Simulation summary

crystal	symmetry	case	functional	remark	volume [Å³/atom]	measured
tetragonal RbMg2AsSe	I-4m2	biaxial ε_∥ = -0.5%, (001) plane	DFT (PBEsol)	-	31.5	-
Mg2Co3Cu3C2	P-4m2	at 7.5 GPa	DFT (PBEsol)	-	10.6	-
monoclinic HfZrTiSiO8	P2	-	DFT (PBEsol)	-	11.9	-
1T-tin(IV) selenide	-	-	LDA+SOC	-	24.7	volume 25.64 Å³/atom (diffraction)
cubic TiTa2	Fd-3m	-	r2SCAN meta-GGA	doubtful	19.0	-
SbBN2	R3m	-2.4% biaxial strain in the (0001) plane	PET-OMAD-S (machine-learned potential)	-	10.1	-
NiSiN2	P3m1	-	DFT (PBEsol)	-	9.7	-
monoclinic zinc metagermanate	C2/c	+3.6% uniaxial deformation along [001]	PET-OMat-S (machine-learned potential)	-	14.0	-
Ti2GeSi3	P2/c	-	DFT (PBEsol)	-	14.3	-
monoclinic ordered Ta0.5Nb0.5C	C2/m	-	DFT (PBEsol)	-	11.0	-
hexagonal ordered W0.5Mo0.5NI	P-6m2	5 GPa	PBE+D3(BJ)	-	15.2	-
tetragonal TaVSe5	I4mm	3 GPa	DFT (PBEsol)	-	33.7	-
rhombohedral ordered LiTa0.5Nb0.5O3	R3	-	PET-OMat-S (machine-learned potential)	-	10.9	-
1T-chromium diselenide	-	-	r²SCAN+rVV10	-	20.3	-
trigonal Cu2CdSnO4	P312	biaxial ε_∥ = +2%, (10-10) plane	DFT (PBEsol)	-	14.1	-
tetragonal Ba2ScVN4	P4mm	biaxial ε_∥ = -2.4%, (100) plane	DFT (PBE)	-	16.2	-
trigonal CoPd2Si6	P-3m1	-	SevenNet-l3i5 (machine-learned potential)	doubtful: it relaxed to a cell whose proportions differ from the given one's by over 8%	14.9	-
cubic BaZrO3	Pm-3m	-	CHGNet 0.3.0 (machine-learned potential)	-	15.4	volume 14.73 Å³/atom (diffraction)
cubic Hf4CN3	Pm-3m	-	MACE-MPA-0 (machine-learned potential)	-	11.7	-
wurtzite aluminium phosphide	-	8 GPa	PET-OMAD-S (machine-learned potential)	-	18.9	-
VAsBr	Cmmm	at 4 GPa	DFT (PBEsol)	-	19.7	-
orthorhombic FeCo2NiB4	Amm2	+2.4% uniaxial deformation along [001]	PET-OMat-S (machine-learned potential)	-	7.9	-
CoNi4Si10	Immm	+1% biaxial strain in the (010) plane	DFT (PBEsol)	-	12.9	-
orthorhombic Zn3O2S	Imm2	6 GPa	PET-OMAD-S (machine-learned potential)	-	13.2	-